Calculations on silver gold fluoride (Ag2AuF8) in C2/m with r2SCAN yield a volume of 14.5 Å^3/atom.
Calculations on MgZnF4 in Pnc2 with r2SCAN yield a volume of 11.0 Å^3/atom.
Calculations on cubic NiP2 in Pa-3 with r2SCAN yield a volume of 13.4 Å^3/atom. When NiP2 (C2/c) is measured, the volume is 14.50 Å³/atom (diffraction).
Calculations on strontium ruthenium oxide (Sr4Ru4O11) in P1 with r2SCAN yield a volume of 12.8 Å^3/atom.
Calculations on potassium gadolinium sulfide (KGdS2) in R-3m with r2SCAN+rVV10 yield a volume of 26.1 Å^3/atom. In the lab, KGdS2 (R-3m) shows a volume of 26.20 Å³/atom (303 K, diffraction).
With r2SCAN, we obtain for strontium tantalum oxide (SrTa2O6) in P4/mmm a volume of 13.7 Å^3/atom. Experiment gives SrTa2O6 (Pnma) a volume of 13.12 Å³/atom (diffraction).
With r2SCAN, we obtain for PdCuAsO in P4/nmm a volume of 16.6 Å^3/atom.
With r2SCAN, we obtain for Sr(OH)Br in C2/m a volume of 20.8 Å^3/atom.
With r2SCAN+U, we obtain for calcium nickel oxide (Ca2Ni9O13) in C2/m a volume of 9.8 Å^3/atom.
Calculations on BaAgAuGeSe4 in C2 with r2SCAN+rVV10 yield a volume of 27.0 Å^3/atom.
With r2SCAN+rVV10, we obtain for tungsten selenide (WSe2) in P-6m2 a volume of 21.3 Å^3/atom. In experiments on WSe2 (P63/mmc), the volume is 20.26 Å³/atom (diffraction).
Calculations on aluminum vanadium oxide (AlV2O4) in I41/amd with r2SCAN+U yield a volume of 10.1 Å^3/atom. As measured, AlV2O4 (Fd-3m) has a volume of 9.82 Å³/atom (diffraction).